Benchmark for FeCoRuGe (F-43m)

Net moment. Calculations give 1.195 μB/atom with PBE and 1.25 μB/atom with r²SCAN. Measurements give 1.25 μB (saturation moment per atom, 5 K, isothermal magnetisation).